First-principles data

At the DFT-r2SCAN level, tetragonal Ga4AlP5 (I-4) shows a mean atomic volume of 20.3 Å³ per atom.

According to PET-OMat-S (machine-learned potential), HfZrGe2O8 (I-4m2) (+3% biaxial strain in the (100) plane) has a mean atomic volume of 12.5 Å³ per atom.

At the DFT-HSE06 level, trigonal Cs2LiInCl6 (P-3m1) (uniaxially strained by +1.5% along [1-100]) shows a mean atomic volume of 30.4 Å³ per atom. Experimentally, unstrained Cs2LiInCl6 (R-3m) has a volume of 28.02 Å³/atom (diffraction).

According to PET-OMAD-S (machine-learned potential), cubic CaAg5 (F-43m) has a mean atomic volume of 19.2 Å³ per atom.

According to PET-OMat-S (machine-learned potential), cubic Sc4Au4Sn3Ge (P-43m) has a mean atomic volume of 22.5 Å³ per atom.

At the DFT-HSE06 level, triclinic TiAgF6 (P-1) shows a mean atomic volume of 15.7 Å³ per atom. When it is measured, the volume is 14.10 Å³/atom (diffraction).

According to DFT (LDA), cubic FeNi7 (Fm-3m) has a mean atomic volume of 10.1 Å³ per atom.

According to DFT-r2SCAN, orthorhombic Mg3ZnCd (Imm2) (under 0.5 GPa) has a mean atomic volume of 20.6 Å³ per atom.

At the DFT-PBEsol level, monoclinic Ga3AlPN3 (Pm) shows a mean atomic volume of 13.1 Å³ per atom.

At the SevenNet-l3i5 (machine-learned potential) level, monoclinic NaScAs2O7 (C2) shows a mean atomic volume of 13.6 Å³ per atom.

At the DFT-r2SCAN level, tetragonal Y2Sc2CAs2 (I4/mmm) shows a mean atomic volume of 20.2 Å³ per atom.

According to PET-OMat-S (machine-learned potential), Ba2Sb (I4/mmm) (-0.5% uniaxial strain along [110]) has a mean atomic volume of 44.2 Å³ per atom.